First-principles data

With r2SCAN, we obtain for φ-AgIn2 (I4/mcm) a resistivity at 300 K of 13 μΩ cm.
With r²SCAN+rVV10, we obtain for Na2CdTiS4 (#82) a largest Brillouin figure n⁷p²/ρv of 639.3 10⁻⁹ m² s/kg, a change of the mean refractive index with pressure of 20.51 10⁻³ per GPa, a largest stress-optic coefficient of 121.6 per TPa and a largest acousto-optic figure of merit for longitudinal sound of 26.35 10⁻¹⁵ s³/kg.
With r2SCAN, we obtain for LiMg2HgIn2 (#51) a volume of 21 Å³ per atom.
With HSE06, we obtain for GeSi5P4 (#12) a calculated least direct gap of 1.54 eV.
With r2SCAN, we obtain for LuMgIn2 (P4/mmm) a net moment of 0.0 μB per atom.
With r2SCAN, we obtain for LiBiO2 (#13) a density-of-states mass of the electrons of 0.95 mₑ, an electron mass in the lightest direction of 0.28 mₑ, an electron mass in the heaviest direction of 2.85 mₑ, an electrons' distance to the next band at their edge of 0.17 eV, a density-of-states mass of the holes of 2.73 mₑ and a hole mass in the lightest direction of 1.09 mₑ.
Calculations on CaPt4Si4 (#97) with r2SCAN yield a density of 9.68 g/cm³, an energy above competing phases of 18 meV/atom, a cohesive energy of 5.68 eV/atom and a states at Fermi level of 0.16 per eV per atom.
With r²SCAN+rVV10, we obtain for CsCl-type CsBr (Pm-3m) a net moment of 0.0 μB per atom.
Calculations on beta-LaSc3(BO3)4 (R32) with r2SCAN yield a volume of 11 Å³ per atom. When LaSc3(BO3)4 (Cc) is measured, the volume is 11.10 Å³/atom (diffraction).
Calculations on KBa4Ta3S12 (P1) with r²SCAN+rVV10 yield a volume of 31 Å³ per atom.
With r2SCAN, we obtain for ReBeB4 (#187) a volume of 8 Å³ per atom.
Calculations on cubic ReO3 with r2SCAN yield a spin polarisation of the current, negative for the minority spin of 0.0 %.